According to HISS, Cr2O in P-3m1 (on the lattice of V2O) has a net magnetic moment μ of 1.46 μB/atom.

At the DFT-PBEsol level, CGe₂Si₅ in P3m1 (sheared by +1.5% between the [112̄0] and [11̄00] axes) shows an electronic DOS in a window of about ±0.2 eV centered on the Fermi energy of 0.093 states/eV per atom, a strain-induced change in total energy of 0.658 meV/atom and a shear stress component of 0.804 GPa.

According to HISS, anti-CdI2-type tantalum hemicarbide (sheared by +3.6% between the [112̄0] and [11̄00] axes) (remark: without LO-TO splitting) has an ω_max(Γ) of 725 cm-1.

At the hybrid DFT (HSE06) level, TaCuO₃ in C2/m shows a computed direct gap Eg,dir of 2.928 eV. Experimentally, TaCuO3 (R-3c) has a band gap of 2.23 eV (powder, diffuse reflectance).

At the SOGGA level, Al₅W in R32 shows an enthalpy of formation of -0.14 eV per atom.

According to DFT-PBEsol, InCo₃C in Pm3̄m has an electronic DOS in a window of about ±0.4 eV centered on the Fermi energy of 0.870 states/eV per atom and a max. Γ phonon freq. (computed cell) of 719.1 cm-1.

At the r2SCAN+SOC level, MgCdInBi in Pmmm (-0.8% uniaxial strain along [001]) shows an electronic DOS in a window of about ±0.2 eV centered on the Fermi energy of 0.374 states/eV per atom and a ⟨vF⟩ of 9.426 10⁵ m/s.

At the DFT-PBEsol level, CdIr2Sn2 in P-3m1 (+3% biaxial strain in the (0001) plane, other dimensions held) shows an electronic DOS in a window of about ±0.2 eV centered on the Fermi energy of 0.515 states/eV per atom, a strain-induced change in total energy of 29.26 meV/atom and a direction-averaged in-plane stress σip (positive for tension) of 7.499 GPa.

At the DFT-PBEsol level, ZnBa₂SeO₆ in Fm3̄m shows a longitudinal sound velocity vl (polycrystalline) of 5.511 km s⁻¹, a polycrystalline transverse sound velocity of 2.897 km s⁻¹ and a ΘD (elastic) of 415.8 K.

According to DFT-PBEsol, Al3B2P3As2 in R3m (-0.75% biaxial strain in the (0001) plane) has a mean atomic volume of 17.4 Å³/atom.

At the DFT-PBEsol level, TiCuCoAl in F-43m (remark: without LO-TO splitting) shows an ω_max(Γ) of 322 cm-1.

According to DFT-PBEsol, ZnBeLi₂Sb₂ in P4̄m2 has a C13 of 33.47 GPa, a C33 of 84.78 GPa, a C44 of 34.95 GPa, an isotropic Poisson ratio (VRH) of 0.244, a longitudinal sound velocity vl (polycrystalline) of 4.417 km s⁻¹ and a polycrystalline transverse sound velocity of 2.570 km s⁻¹.